DFT results

When LiEu2(CN2)Br3 in Fd-3m is calculated with DFT (r2SCAN), the V/N is 21.2 A^3/atom.
When germanium(II) oxide (GeO) in Pmn21 is calculated with r2SCAN+rVV10, the V/N is 15.3 A^3/atom.
We ran r2SCAN+rVV10 on CsGd2CuTeS3 in Cmcm and found that its V/N is 26.6 A^3/atom.
We ran DFT (r2SCAN) on Y4Mg3Pt in P4/mmm and found that its V/N is 25.7 A^3/atom.
We ran DFT (r2SCAN) on ScAs3O9 in Cc and found that its V/N is 14.8 A^3/atom.
We ran r2SCAN+U on Na2Ce3Br8 in P1 and found that its V/N is 33.3 A^3/atom.
When LaFe2PaO8 in I-4m2 is calculated with r2SCAN+U, the V/N is 14.2 A^3/atom.
When LaCo3Si2 in P6/mmm is calculated with DFT (r2SCAN), the V/N is 14.2 A^3/atom.
We ran r2SCAN+rVV10 on Rh2Bi5 in C2/c and found that its V/N is 24.6 A^3/atom.
When LaCo13 in Fm-3c is calculated with DFT (r2SCAN), the V/N is 12.6 A^3/atom. In the lab, it shows a volume of 12.99 Å³/atom (diffraction).
When Cu2AsSe4 in P-42m is calculated with DFT (r2SCAN), the V/N is 22.7 A^3/atom.
When Pb3SnCl8 in C2 is calculated with r2SCAN+rVV10, the V/N is 28.0 A^3/atom.